Simulation summary

Compound, Space group, Case, Method, Remark, Result, experiment
Eu2IrAl3, P63/mmc, -, PBE+U, -, magnetic moment 2.40 μB per atom, -
tetragonal ZnSmSi, "P4/nmm, no. 129", -, SevenNet-0 (machine-learned potential), -, volume 20.3 Å³ per atom, -
trigonal ZnCdMg₂O₄, "P3m1, no. 156", shear strain of +6.75% between the [11̄00] and [0001] directions, DFT (PBEsol), -, theoretical band gap 0.90 eV, -
CrSi2, P6422, -1.5% biaxial strain in the (0001) plane, DFT (PBE), without LO-TO splitting, highest zone-center phonon 477 cm⁻¹, "unstrained CrSi2 (P6422): highest zone-centre phonon = 456 cm⁻¹ (single crystal, 295 K, circularly polarised Raman)"